formula, symmetry, case, functional, cell volume per atom [A^3/atom], lab value
Nb7WCN5, Amm2, -, SevenNet-l3i5 (machine-learned potential), 12.2, -
beta-tridymite SiO2, P63/mmc, at 4 GPa, SevenNet-0 (machine-learned potential), 16.8, SiO2 (P63/mmc) at ambient pressure: volume = 15.23 Å³/atom (diffraction)
BaSr2P2O8, R-3m, +4.5% biaxial strain in the (0001) plane, SevenNet-l3i5+D3(BJ) (machine-learned potential), 14.3, -
PdNiSn2, "Pmc2_1, No. 26", -, PET-OMat-S (machine-learned potential), 18.5, -